DFT results

Q: What does PET-OMat-S (machine-learned potential) give for Ti₃CN [R3̄, No. 148]?
A: The formation energy is -1.12 eV per atom.

Task: estimate the DFT-LDA result for KC [F4̄3m, No. 216].
Answer: volume 29.8 Å³ per atom
Experimentally, KC (C2/m) has a volume of 32.07 Å³/atom (diffraction).